{"compound": "Cu3PdNi4", "space_group": "#166", "method": "r²SCAN", "atomic volume [A^3/atom]": 11.5}
{"compound": "LaAgZnGa2", "space_group": "I-4m2", "method": "MACE-MPA-0 (machine-learned potential)", "atomic volume [A^3/atom]": 20.9}
{"compound": "V2Nb2CN3", "space_group": "#38", "method": "HSE", "density of states N(E) averaged over approximately E_F ± 0.2 eV [states/eV per atom]": 0.426}
{"compound": "CaLa2Zn", "space_group": "#123", "system": "biaxial ε_∥ = +1.6%, (100) plane", "method": "GGA-PBEsol", "remark": "without LO-TO splitting", "highest-frequency Γ mode without LO–TO splitting [cm^-1]": 138}
{"compound": "Ge7C", "space_group": "#38", "method": "PET-MAD-S 1.6 (machine-learned potential)", "E_form [eV per atom]": 0.32}
{"compound": "TiAgNiAl", "space_group": "#216", "method": "MACE-MPA-0 (machine-learned potential)", "remark": "without LO-TO splitting", "highest-frequency Γ mode without LO–TO splitting [cm^-1]": 257}
{"compound": "RbAlPH", "space_group": "#186", "system": "biaxial ε_∥ = +3%, (0001) plane", "method": "PET-OMAD-S (machine-learned potential)", "frequency of the lowest Γ-point optical mode (negative values denote imaginary frequencies) [cm^-1]": 60.77}
{"compound": "Ti2Sn3S7Se3", "space_group": "#156", "system": "+1.5% [11-20] uniaxial strain", "method": "SCAN+rVV10", "remark": "doubtful: the cells may differ in a second way, such as a distortion that only some of them made, so their differences needn't come from the stated change", "computed E_g (direct) [eV]": 0.532}
{"compound": "Pb2Si5C", "space_group": "Cmm2", "system": "on the lattice of Sn2Si5C", "method": "r²SCAN", "mean distance to the closest neighbouring atom [angstrom]": 2.200, "average Pb-site bond length (4 nearest neighbors) [angstrom]": 2.523}
{"compound": "Au5Al3", "space_group": "Cmmm", "method": "optB86b-vdW", "remark": "doubtful: it includes the strain energy of another functional's geometry", "E_form [eV per atom]": -0.27}
{"compound": "V2GaC", "space_group": "#194", "system": "+1.2% [11-20] uniaxial strain", "method": "r²SCAN", "frequency of the lowest Γ-point optical mode (negative values denote imaginary frequencies) [cm^-1]": 99.36}
{"compound": "MgWS4", "space_group": "#13", "method": "DFT-LDA", "remark": "without LO-TO splitting", "highest-frequency Γ mode without LO–TO splitting [cm^-1]": 459}
{"compound": "MgGa2Se4", "space_group": "#227", "system": "lattice fixed to that of MgSc2Se4", "lab value": "unstrained MgGa2Se4 (defect chalcopyrite-like, tetragonal, I-4): band gap 2.96 eV (powder, 300 K, UV-Vis-NIR diffuse reflectance)", "method": "GW (G0W0@r2SCAN)", "computed band gap [eV]": 1.34}
{"compound": "KRhSe2", "space_group": "R-3m", "method": "GGA-PBEsol", "remark": "doubtful", "ε_s": 14.7}
{"compound": "Ca2LaTaO6", "space_group": "#148", "method": "HSE06+BSE", "remark": "doubtful", "E_B of the lowest-lying direct exciton [eV]": 0.905, "energy of the first bright exciton [eV]": 4.968, "real part of the complex refractive index at 589 nm with excitonic effects": 2.120}
{"compound": "Cd5S2Se3", "space_group": "#160", "system": "biaxial ε_∥ = +0.5%, (0001) plane", "method": "vdW-DF2", "remark": "doubtful: the gap is so narrow that the bands may be crossed or inverted", "computed band gap [eV]": 0.12}